{"compound": "Rb2SrCdBi2", "space_group": "P-4m2", "method": "HSE06 hybrid DFT", "cell volume per atom [Å3/atom]": 41.3}
{"compound": "TiC", "space_group": "P63/mmc", "method": "rMS-RPBEl", "cell volume per atom [Å3/atom]": 10.9, "measured": "TiC (Fm-3m): volume 10.13 Å³/atom (diffraction)"}
{"compound": "CrPt5", "space_group": "P4/mmm", "system": "biaxially strained by +0.5% in the (001) plane", "method": "PET-OMat-S (machine-learned potential)", "cell volume per atom [Å3/atom]": 15.0}
{"compound": "Ti2AlN MAX phase", "system": "biaxially strained by -0.75% in the (11-20) plane", "method": "r2SCAN meta-GGA", "cell volume per atom [Å3/atom]": 12.9}